Computed values

BiMgO2Cl (P4mm) by HSE06 -> computed least direct gap 4.57 eV
MnMgCl₄ (#43) by r2SCAN+U -> density 2.75 g/cm³, energy above competing phases 22 meV/atom
ScLiBr₄ (#10) by r2SCAN+rVV10 -> formation energy -1.8 eV per atom
AuCl (Ibam) by HSE06 -> computed least direct gap 3.50 eV
CuNiCo₄ (#174) by r²SCAN -> magnetic moment 1.3 μB per atom
Cr₂NiO₄ (#12) by r²SCAN (remark: the magnetic order is undecided) -> largest atomic moment 2.39 μB, magnetisation 0.16 T, lead of parallel spins over the best other order -87 meV per magnetic atom; vs observed: Cr2NiO4 (Fddd): ordered moment 1.83 μB (for Ni, 2 K, neutron powder diffraction); Cr2NiO4 (spinel): saturation moment per atom 0.043 μB (4.2 K, at 7.4 kG)
PSF₃ (#62) by r2SCAN+D3 -> lattice energy 34.4 kJ/mol
(SCl2)(POCl3) (P-1) by r2SCAN+D4 -> density 2.08 g/cm³, energy above competing phases 45 meV/atom
GaIrRuMn (#216) by r²SCAN -> volume 14 Å³ per atom
tetragonal SnSrO₃ by r2SCANh -> formation energy -2.5 eV per atom
Gd4O2N3H (R3m) by r²SCAN -> volume 14 Å³ per atom
PdFr₂Br₂Cl₂ (#139) by r2SCAN+rVV10 -> density 5.59 g/cm³, energy above competing phases 25 meV/atom
TiMnSr₂O₆ (#225) by r²SCAN -> magnetisation 0.00 T
Mo2S3 (P21/m) by r2SCAN+rVV10 -> magnetic moment 0.0 μB per atom
oxyvanite (V₃O₅) by r2SCAN+U -> largest atomic moment 1.67 μB, magnetisation 0.00 T; vs observed: V3O5 (P2/c): ordered moment 0.67 μB (for V, 1.5 K, neutron powder diffraction)
Mg₂SiO₄ (#164) by HSE06 -> computed band gap 6.7 eV; vs observed: Mg2SiO4 (forsterite, Pnma): band gap 8.8 eV (298 K, approximate value)
MnAu3 (Pmmn) by r²SCAN -> density 15.81 g/cm³, energy above competing phases 10 meV/atom, cohesive energy 3.60 eV/atom, states at Fermi level 0.36 per eV per atom
BaAg2P4 (I4/mmm) by HSE06 -> computed band gap 0.0 eV
VF₃ (#191) by r²SCAN -> magnetic moment 0.5 μB per atom
TaUN₂ (#194) by r²SCAN -> formation energy -1.4 eV per atom
Cr₃ScMg₂O₈ (#5) by r2SCAN+U -> formation energy -2.9 eV per atom
Fe₂Cs₃F₉ (#194) by r2SCAN+U (remark: the magnetic order is undecided) -> magnetic moment 0.7 μB per atom
YVB4 (Pbam) by r²SCAN -> volume 10 Å³ per atom
TlInS2 (R-3m) by HSE06 -> computed least direct gap 1.75 eV; vs observed: TlInS2 (layered, C2/c): smallest direct gap 2.58 eV (10 K, absorption and reflection spectroscopy)
LaLiS₂ (#62) by r²SCAN -> magnetic moment 0.0 μB per atom
NaNO₃ (#15) by r²SCAN -> electronic permittivity by r2SCAN 2.13
TlMnTe2 (I-4m2) by r²SCAN -> formation energy -0.3 eV per atom
RbBr (#194) by r2SCAN+rVV10 -> volume 50 Å³ per atom; vs observed: RbBr (Fm-3m): volume 40.65 Å³/atom (diffraction)
Co₇Na₅F₂₄ (#2) by r2SCAN+U -> density 3.70 g/cm³, energy above competing phases 7 meV/atom
MgI₂ (#227) by an optimally tuned hybrid (PBE-based) -> tuned share of exact exchange at short range 45.7 %, spread of the Wannier function that it's tuned on 2.41 Å²
Ca6IrHg3 (Immm) by r²SCAN -> formation energy -0.5 eV per atom
Pb4O(BO3)(PO4) (P21/c) by r2SCAN+rVV10 -> magnetic moment 0.0 μB per atom